DFT results

NiCsAs$_{2}$Te$_{7}$ [C2] was studied in vdW-DF-C09, where its density of states within about 0.4 eV of the Fermi energy equals 0.507 states/eV per atom.

GaCa$_{2}$Sb [Amm2] was studied in DFT (LDA), where its formation enthalpy equals -0.78 eV per atom.

Measurements on FeS (P4/nmm) find a volume of 16.98 Å³/atom (diffraction). Within rev-vdW-DF2, FeS [P4/nmm] is found to have an atomic volume of 15.8 Å³/atom.

As measured, GaAs (F-43m) has a volume of 22.59 Å³/atom (diffraction). WZ gallium(III) arsenide was studied in Tersoff (force field), where its atomic volume equals 22.6 Å³/atom.

Mo$_{2}$W$_{3}$ [C2/m] (-2% biaxial strain in the (010) plane) was studied in EAM (force field), where its strain energy E$_{s}$ equals 21.70 meV per atom and its avg. in-plane stress (+ = tension) equals -11.35 GPa.

In$_{2}$SeS [P$\bar{6}$m2] was studied in SevenNet-0+D3(BJ) (machine-learned potential), where its atomic volume equals 28.0 Å³/atom.

Within GFN1-xTB (tight binding), PbSnSi$_{2}$Ge$_{4}$ [Fmm2] (-1.5% biaxial strain in the (001) plane) is found to have a strain energy E$_{s}$ of 3.174 meV per atom and an avg. in-plane stress (+ = tension) of -1.243 GPa.

Within DFT-r2SCAN, Ni$_{2}$MoIrSi$_{4}$ [Pm] (on the lattice of IrCoNi2Si4) is found to have a density of states within about 0.2 eV of the Fermi energy of 0.434 states/eV per atom.

Within r2SCAN+D3(BJ), AlGaAs$_{2}$ [Cm] is found to have an electron band mass of 0.14 m₀.

Zn$_{3}$Cd$_{3}$S$_{5}$Se [Cm] was studied in PET-OMAD-S (machine-learned potential) (remark: without LO-TO splitting), where its highest optical phonon frequency at Γ equals 321 cm-1.

Within HSE06@PBE, RbKGe$_{2}$O$_{3}$ [R$\bar{3}$m] is found to have a calculated minimum direct band gap of 1.964 eV.

When unstrained TiO2 (rutile, P42/mnm) is measured, the highest zone-centre phonon is 24.78 THz (B2g mode, Raman scattering). Within SevenNet-l3i5 (machine-learned potential), rutile TiO2 [P42/mnm] (-1.5% biaxial strain in the (001) plane) (remark: without LO-TO splitting) is found to have a highest optical phonon frequency at Γ of 783 cm-1.

Within GFN1-xTB (tight binding), MoWS$_{2}$Se$_{2}$ [P$\bar{6}$m2] (-1.5% biaxial strain in the (0001) plane) (remark: doubtful: it relaxed to a cell whose proportions differ from the given one's by over 8%) is found to have an atomic volume of 17.7 Å³/atom.

GaInSSe [P3m1] (+1.2% biaxial strain in the (0001) plane) was studied in DFT (LDA), where its strain energy E$_{s}$ equals 2.074 meV per atom and its avg. in-plane stress (+ = tension) equals 1.265 GPa.

SnGe4Si [Imm2] was studied in DFT-HSE06, where its calculated minimum direct band gap equals 0.547 eV.

Experiment gives Cu2CsCl3 (Cmcm) an optical gap of 4.33 eV (film, 90 K, optical absorption). Cu$_{2}$CsCl$_{3}$ [Cmcm] was studied in PBE+rVV10L, where its calculated VBM–CBM gap equals 1.94 eV.

Within DFT-PBE, a 2D form of PtSnSe$_{4}$ is found to have a VBM depth below vacuum of 5.51 eV.

Within DFT-PBE, Mn3SeO6 [R3] is found to have a magnetic moment per atom of 0.70 μB per atom.

ZnHg$_{3}$ [Pm$\bar{3}$m] was studied in TPSS, where its calculated VBM–CBM gap equals 0.00 eV.

CrWTaC [P$\bar{3}$m1] (-1.2% uniaxial strain along [0001]) was studied in DFT (LDA), where its average Poisson strain equals 0.305 %.

Within DFT-r2SCAN, LaCa$_{2}$GeP [P4mm] is found to have a ρ of 3.230 g/cm³, a mean nearest-neighbour distance of 2.804 angstrom, a length of lattice vector a of 4.862 angstrom, a cell length c of 7.019 angstrom and an average distance from the Ge site to its 5 nearest neighbors of 2.780 angstrom.

GeZrO3 [Pm-3m] was studied in MACE-MPA-0 (machine-learned potential), where its atomic volume equals 14.3 Å³/atom.

ZnCdSSe [Pmm2] was studied in DFT-PBEsol, where its formation enthalpy equals -0.66 eV per atom.

In experiments on LiCl (phase not stated), the band gap is 9.4 eV (minimum gap). Within HSE06+D3(BJ), wurtzite lithium chloride is found to have a calculated VBM–CBM gap of 7.40 eV.

osmium (Os) [P6$_{3}$/mmc] was studied in DFT-PBEsol (remark: doubtful), where its density of states within about 0.2 eV of the Fermi energy equals 0.571 states/eV per atom.

ZnNiMg [Imma] (at 3 GPa) was studied in PET-OMat-S (machine-learned potential), where its atomic volume equals 14.2 Å³/atom.

Ge$_{2}$BiSb$_{3}$Te$_{8}$ [R3m] was studied in DFT (LDA), where its atomic volume equals 29.9 Å³/atom.

Within PET-OMAD-S (machine-learned potential), Hf2ZrNb2N5 [Immm] (+2.25% biaxial strain in the (001) plane) is found to have an atomic volume of 11.4 Å³/atom.

Within DFT-r2SCAN, Ti$_{3}$HfO$_{8}$ [Immm] (+0.75% uniaxial strain along [010]) is found to have a direction-averaged hole mass m$_{h}$ (harmonic mean) of 2.761 m₀.

Within DFT-PBE, beta-Ag2Te [P21/c] (+3% shear strain between [010] and [100]) (remark: doubtful) is found to have a density of states within about 0.4 eV of the Fermi energy of 0.080 states/eV per atom.

Within optB88-vdW, HfTiSr$_{2}$O$_{6}$ [P4/mmm] (at 4.5 GPa) is found to have an atomic volume of 12.9 Å³/atom.

VTa$_{3}$C$_{4}$ [C2/m] (C2/m order) was studied in LDA (VWN) (remark: doubtful: it includes the strain energy of another functional's geometry), where its ΔE vs. P21/m order equals -1.852 meV per atom.